Calculated properties

We ran DFT (r2SCAN) on monoclinic Cs2Cu3HgF12 [C2/m, no. 12] and found that its net magnetic moment μ is 0.09 μ_B/atom. When tetragonal Ti8CoCu3 [P4/mmm, no. 123] is calculated with DFT (r2SCAN), the net magnetic moment μ is 0.00 μ_B/atom. When orthorhombic Hf7Co2Sn2 [Imm2, no. 44] is calculated with DFT (r2SCAN), the net magnetic moment μ is 0.00 μ_B/atom. We ran DFT (r2SCAN) on hexagonal UPtSn [P-62m, no. 189] and found that its net magnetic moment μ is 0.00 μ_B/atom. When CaLaCrTiO6 [Pc] is calculated with r2SCAN+U, the net magnetic moment μ is 0.00 μ_B/atom. We ran r2SCAN+U on trigonal Ba3NiSb2O9 [P-3m1, no. 164] and found that its net magnetic moment μ is 0.00 μ_B/atom. We ran DFT (r2SCAN) on YCo4Si [Cmmm] and found that its net magnetic moment μ is 0.00 μ_B/atom. When YCo4Si (alloy, P6/mmm) is measured, the saturation moment per atom is 0.4491 μB (5 K, SQUID saturation magnetisation). We ran DFT (r2SCAN) on Sr2Mn2O4Te [Pnma] and found that its net magnetic moment μ is 0.00 μ_B/atom. We ran DFT (r2SCAN) on orthorhombic YSc3Ga2 [Pmc2_1, no. 26] and found that its net magnetic moment μ is 0.37 μ_B/atom. We ran r2SCAN+rVV10 on triclinic C24H34CoN2O10 [P-1, no. 2] and found that its net magnetic moment μ is 0.04 μ_B/atom. We ran DFT (r2SCAN) on orthorhombic ZrFeGe2 [Pbam, no. 55] and found that its net magnetic moment μ is 0.00 μ_B/atom. We ran r2SCAN+U on monoclinic nickel(II) diselenite (NiSe2O5) [C2/c, no. 15] and found that its net magnetic moment μ is 0.00 μ_B/atom. When monoclinic Sc3CoSn3 [C2/m, no. 12] is calculated with DFT (r2SCAN), the net magnetic moment μ is 0.00 μ_B/atom. When triclinic Ni7Cu4Zn [P-1, no. 2] is calculated with DFT (r2SCAN), the net magnetic moment μ is 0.26 μ_B/atom. We ran DFT (r2SCAN) on triclinic Ag2PbCuF8 [P-1, no. 2] and found that its net magnetic moment μ is 0.00 μ_B/atom. We ran DFT (r2SCAN) on Y3Sc7Ir4 [C2/m] and found that its net magnetic moment μ is 0.00 μ_B/atom. We ran r2SCAN+U on MgNiO2 [R-3m] and found that its net magnetic moment μ is 0.00 μ_B/atom. We ran DFT (r2SCAN) on triclinic VNi4Pt4 [P1, no. 1] and found that its net magnetic moment μ is 0.27 μ_B/atom. When tetragonal Sc4Zn [I4/mmm, no. 139] is calculated with DFT (r2SCAN), the net magnetic moment μ is 0.55 μ_B/atom. We ran r2SCAN+U on NiAlTeO6 [P42nm] and found that its net magnetic moment μ is 0.00 μ_B/atom. When PbMn7O12 [Im-3] is calculated with r2SCAN+U, the net magnetic moment μ is 1.35 μ_B/atom. When monoclinic Ni8Rh2Sn [C2/m, no. 12] is calculated with DFT (r2SCAN), the net magnetic moment μ is 0.55 μ_B/atom. We ran r2SCAN+U+rVV10 on monoclinic RbMgMnBr5 [C2/c, no. 15] and found that its net magnetic moment μ is 0.00 μ_B/atom. We ran DFT (r2SCAN) on Ta5MnRu4 [P4/mmm] and found that its net magnetic moment μ is 0.00 μ_B/atom. We ran r2SCAN+U on Tl3PuCl6 [P21/c] and found that its net magnetic moment μ is 0.50 μ_B/atom. We ran DFT (r2SCAN) on monoclinic Sr6AuZn2 [C2/m, no. 12] and found that its net magnetic moment μ is 0.00 μ_B/atom. When monoclinic KMn2InBr6 [C2/c, no. 15] is calculated with r2SCAN+U+rVV10, the net magnetic moment μ is 0.00 μ_B/atom. We ran DFT (r2SCAN) on tetragonal Co4Pt5 [I4/mmm, no. 139] and found that its net magnetic moment μ is 1.05 μ_B/atom. When triclinic MnSc2VO6 [P1, no. 1] is calculated with r2SCAN+U, the net magnetic moment μ is 0.00 μ_B/atom. We ran r2SCAN+U on monoclinic Sr3CoFe2O9 [C2/m, no. 12] and found that its net magnetic moment μ is 0.73 μ_B/atom. We ran r2SCAN+U on hexagonal strontium manganese trioxide (SrMnO3) [P6_3mc, no. 186] and found that its net magnetic moment μ is 0.00 μ_B/atom. We ran r2SCAN+rVV10 on monoclinic Ag2CuUCl8 [P2/m, no. 10] and found that its net magnetic moment μ is 0.00 μ_B/atom.